First-principles data

formula & space group & case & functional & remark & result & experiment \\
\hline
K2NiF4-type Ba$_{2}$ZrO$_{4}$ & - & at 9 GPa & rigid-ion Morse (force field) & - & volume 15.9 Å³/atom & Ba2ZrO4 (I4/mmm) at ambient pressure: volume 17.16 Å³/atom (diffraction) \\
monoclinic GaAl$_{2}$N$_{2}$As & Cm, no. 8 & using the GaAl$_{2}$N$_{2}$P cell parameters & r2SCAN & - & density of electronic states g(E) within roughly 0.2 eV on either side of the Fermi level 0.036 states/eV per atom & - \\
orthorhombic Ba$_{2}$PdPtGe$_{6}$ & Amm2, no. 38 & - & r2SCAN & - & density of electronic states g(E) within roughly 0.2 eV on either side of the Fermi level 0.345 states/eV per atom; shear modulus (VRH average) 42.62 GPa; Young's modulus (Voigt–Reuss–Hill average) 108.3 GPa; Poisson's ratio (Hill) 0.271; speed of sound (longitudinal, polycrystalline) 4.192 km/s; polycrystalline shear wave velocity 2.349 km/s & - \\
trigonal NaLi$_{2}$LaBi$_{2}$ & P$\bar{3}$m1, no. 164 & - & rSCAN & - & heat of formation -0.85 eV per atom & - \\
trigonal La$_{2}$AgGa$_{3}$ & P3m1, no. 156 & - & HISS+SOC & - & volume 24.0 Å³/atom & - \\
rhombohedral Al$_{7}$N$_{3}$Sb$_{4}$ & R3, no. 146 & - & r2SCAN & - & crystal density 4.548 g/cm3; mean NN distance 2.190 angstrom; cell length a 9.873 angstrom; unit-cell parameter c 9.314 angstrom; first-shell ⟨d⟩ at the Al site 2.135 angstrom & - \\
cubic Y$_{3}$SnAs$_{4}$ & Pm$\bar{3}$m, no. 221 & - & PET-OMAD-S (machine-learned potential) & - & polycrystalline shear wave velocity 2.453 km/s; θ$_{D}$ from elastic constants 282.6 K & - \\
rhombohedral PbBrI & R$\bar{3}$m, no. 166 & (0001)-plane biaxial strain: +1% & r2SCAN+D3(BJ) & - & volume 39.5 Å³/atom & - \\
tetragonal ordered Zn$_{0.5}$Cd$_{0.5}$SnSb$_{2}$ & I$\bar{4}$, no. 82 & - & HSE06 & - & volume 33.3 Å³/atom & - \\
tetragonal YRuSi & P4/nmm, no. 129 & - & vdW-DF-cx & - & density of electronic states g(E) within roughly 0.2 eV on either side of the Fermi level 0.672 states/eV per atom & - \\
CuO & P42/mmc & +4.5% biaxial strain in the (100) plane & r2SCAN & - & unit-cell parameter c 5.353 angstrom; crystal density 5.863 g/cm3; mean NN distance 1.956 angstrom; shortest O–X distance (X in the first shell) 1.937 angstrom; maximum first-shell bond length around oxygen 2.013 angstrom; strain along the (100) plane normal -3.902 % & unstrained CuO (C2/c): density 6.4 g/cm³ (293 to 298 K) \\
monoclinic PNO & Cc, no. 9 & - & HSE06+BSE & - & binding energy E$_{b}$ of the lowest-energy direct exciton 1.488 eV; optical gap (lowest bright exciton) 6.027 eV; refractive index at 589 nm including excitonic effects 1.855 & - \\
alpha-As2Te3 & C2/m & - & rVV10 & - & volume 30.4 Å³/atom & volume 28.35 Å³/atom (300 K, diffraction) \\
trigonal ordered Ga$_{0.125}$Al$_{0.875}$Sb & P3m1, no. 156 & - & PBEsol & - & volume 29.1 Å³/atom & - \\
Rh7Sn & Fm-3m & - & GFN1-xTB (tight binding) & - & shear modulus (VRH average) 104.1 GPa; Young's modulus (Voigt–Reuss–Hill average) 268.5 GPa; single-crystal elastic constant C11 311.0 GPa; single-crystal elastic constant C12 163.6 GPa; single-crystal elastic constant C44 131.2 GPa; Poisson's ratio (Hill) 0.290 & - \\
TiGe2 & I4/mmm & - & PBEsol & - & volume 15.7 Å³/atom & TiGe2 (Fddd): volume 15.97 Å³/atom (diffraction) \\
monoclinic CaLaN$_{4}$ & C2, no. 5 & using the SrLaN$_{4}$ cell parameters & PBEsol & - & electron-phonon coupling constant λ 0.496; electron mean free path at 300 K 4.682 nm & - \\
zinc-blende AlAs & F-43m & - & PBEsol & - & calculated band gap 1.34 eV & band gap 2.17 eV (indirect, approximate) \\
Hf2SSe2Te & P3m1 & on the lattice of Ge2SSe2Te & LAK & - & density of electronic states g(E) within roughly 0.2 eV on either side of the Fermi level 0.225 states/eV per atom & - \\
monoclinic InSbSeTe$_{2}$ & C2/m, no. 12 & using the BiSbSeTe$_{2}$ cell parameters & HSE12s & - & calculated lowest direct bandgap 0.399 eV & - \\
tetragonal GaAl$_{2}$N$_{3}$ & P4/nmm, no. 129 & at 5 GPa & r2SCAN & without LO-TO splitting & highest optical phonon frequency at Γ 846 1/cm & - \\
trigonal SnSSe & P3m1, no. 156 & - & HSE06+D3(BJ) & - & calculated band gap 1.36 eV & SnSSe (alloy, P-3m1): band gap 1.59 eV (nanostructure, diffuse reflectance) \\
trigonal Al$_{2}$BAs$_{3}$ & P3m1, no. 156 & ε_[0001] = +0.5%, uniaxial & LDA & - & volume 19.4 Å³/atom & - \\
rhombohedral ordered AlP$_{0.5}$As$_{0.25}$Sb$_{0.25}$ & R3m, no. 160 & - & PBEsol & - & lowest optical phonon frequency at Γ (imaginary shown as negative) 48.72 1/cm; κ$_{l}$,avg (300 K) 22.42 W m-1 K-1; phonon thermal conductivity κ$_{ph}$ in the plane normal to c at 300 K 28.35 W m-1 K-1; orientation-averaged phonon thermal conductivity at 300 K for isotopically pure material 22.56 W m-1 K-1 & - \\
orthorhombic ordered Rh$_{3}$As$_{1.5}$P$_{0.5}$ & Fmm2, no. 42 & - & vdW-DF-cx & doubtful: it includes the strain energy of another functional's geometry & heat of formation -0.40 eV per atom & - \\
hexagonal LaCuGe & P$\bar{6}$m2, no. 187 & - & HSE06 & - & density of electronic states g(E) within roughly 0.2 eV on either side of the Fermi level 0.458 states/eV per atom; mean carrier speed at the Fermi energy 2.749 10⁵ m/s & - \\
Rb2SnCl2Br4 & C2/m & - & PET-MAD-S 1.6+D3(BJ) (machine-learned potential) & - & bulk modulus K 16 GPa & - \\
tetragonal SrLaGa$_{4}$ & I$\bar{4}$m2, no. 119 & - & PET-MAD-S 1.6 (machine-learned potential) & - & single-crystal elastic constant C44 34.26 GPa; Poisson's ratio (Hill) 0.243 & - \\
Li2PbF6 & P-31m & - & r2SCAN & - & CBM effective mass 0.88 m0 & - \\
monoclinic ordered PbMnS$_{1.5}$Te$_{0.5}$ & Pm, no. 6 & - & r2SCAN & not the ground state; without LO-TO splitting & highest optical phonon frequency at Γ 316 1/cm & - \\
monoclinic TaWSe$_{3}$S & Pm, no. 6 & (001)-plane biaxial strain: +0.75% & rMS-RPBEl & - & density of electronic states g(E) within roughly 0.2 eV on either side of the Fermi level 0.465 states/eV per atom & - \\
tetragonal CsPb$_{2}$F$_{5}$ & I4/mmm, no. 139 & - & WC & - & heat of formation -2.53 eV per atom & - \\